With r2SCAN+rVV10, we obtain for NaMnF3 in Pnma (remark: in its own antiferromagnetic order) a magnetization M of 0.0 μ_B/atom. Calculations on K2Au2SnS4 in P-1, No. 2 with rVV10 yield a lattice constant a of 7.258 Å, a b of 8.188 Å, a cell length c of 9.230 Å, an interaxial angle alpha of 72.08 deg, an interaxial angle β of 82.87 deg and a lattice angle γ of 69.40 deg. Calculations on cubic BaSnO3 in Pm-3m with SCAN yield an elastic stiffness coefficient c33 of 294 GPa, an elastic stiffness coefficient c44 of 102 GPa and an elastic stiffness coefficient c66 of 102 GPa. With DFT-r2SCAN, we obtain for barium manganite in P6_3mc, No. 186 a computed band gap of 2.8 eV. With DFT-PBEsol, we obtain for SmCrO3 in Pnma a vL of 6.56 km s⁻¹, a transverse acoustic velocity of 3.51 km s⁻¹ and a TD of 522 K. Calculations on B4C in Cm with DFT-HSE06 yield a lattice constant a of 8.732 Å, a b of 5.579 Å, a cell length c of 5.030 Å and an interaxial angle β of 118.82 deg. With r2SCAN+rVV10, we obtain for α-BFO (remark: in its own antiferromagnetic order) a magnetization M of 0.0 μ_B/atom. Experiment gives BiFeO3 (perovskite) a saturation moment per atom of 0.01 μB (in a saturating field, 5 K, weak ferromagnetism of canted antiferromagnet, epitaxial film, SQUID magnetometry). Calculations on cerium hexaboride in Pm-3m, No. 221 with LAK yield a lattice constant a of 4.153 Å. Experiment gives it a = 4.141 Å (cubic hexaboride). Calculations on α-Fe2O3 in R-3c with r2SCAN+U, at 300 K with vibrations yield a V/N of 10 A^3/atom. In the lab, it shows a volume of 10.06 Å³/atom (diffraction). Calculations on hcp gadolinium metal with vdW-DF2 yield an isotropic modulus of rigidity of 20.0 GPa, a tensile modulus (isotropic) of 50.2 GPa, an aggregate Poisson's ratio of 0.252, an elastic stiffness coefficient c11 of 62.4 GPa, an elastic stiffness coefficient c12 of 22.9 GPa and an elastic stiffness coefficient c13 of 16.5 GPa. Measurements on Gd (P63/mmc) find a shear modulus of 22.3 GPa, a Young's modulus of 54.8 GPa (CRC handbook value), a Poisson's ratio of 0.254 (hcp), a C11 of 66.7 GPa (hcp, single crystal, 298 K), a C12 of 25.6 GPa (single crystal) and a C13 of 20.7 GPa (single crystal). Calculations on KCN in Pmmn with DFT-PBEsol yield a lattice constant a of 4.156 Å, a b of 6.073 Å and a cell length c of 5.271 Å. Measurements on KCN (Pmmn) find a = 4.2 Å (neutron diffraction, on the paper's own axes). With DFT-HSE06, we obtain for cubic lithium iodide (on the r2SCAN+rVV10 structure) (remark: on the structure from r²SCAN+rVV10, of the electrons alone, at long wavelengths) a refraction index of 1.98 and an optical anisotropy Δn of 0.000. Measurements on it find a refractive index of 1.96 (NaCl type, single crystal, at 470 nm). Calculations on C15b ZrNi5 with DFT (LDA) yield a spin magnetic moment of Zr of 0.00 Bohr magnetons and a spin magnetic moment of Ni of 0.00 Bohr magnetons. With RPBE, we obtain for tetragonal cesium superoxide a spin magnetic moment of O of 0.32 Bohr magnetons. Calculations on BeAlSiO4(OH) in P21/c with vdW-DF-cx yield a V/N of 9 A^3/atom. As measured, it has a volume of 8.67 Å³/atom (diffraction). With AM05, we obtain for antifluorite lithium sulphide in Fm-3m, No. 225 a computed minimum direct band gap of 4.27 eV.